Simulation summary

When Cs2HgF4 (I4/mmm) is calculated with MACE-MPA-0+D3(BJ) (machine-learned potential), the volume is 22.9 Å³/atom. When ordered Ga0.5Al0.5N (P3m1) ((0001)-plane biaxial strain: +0.8%) is calculated with DFT-LDA, the volume is 10.8 Å³/atom. We ran DFT-LDA on MnGe4Se2Te3 (I4mm) and found that its volume is 23.2 Å³/atom. When the tungsten hafnium sulfide WHfS4 (P-3m1) is calculated with PBE+D3(BJ), the volume is 19.3 Å³/atom. We ran r2SCAN meta-GGA on Sn2CGe (P-4m2) and found that its volume is 21.9 Å³/atom. We ran DFT (PBEsol) on Y2ScInN4 (I-4m2) and found that its volume is 13.3 Å³/atom. We ran PET-OMat-S (machine-learned potential) on IrCo3GeSi3 (R3) (at 7.5 GPa) and found that its volume is 11.6 Å³/atom. When wurtzite CdO is calculated with BLYP+D3(BJ), the volume is 16.9 Å³/atom. Experimentally, CdO (Fm-3m) has a volume of 12.95 Å³/atom (diffraction).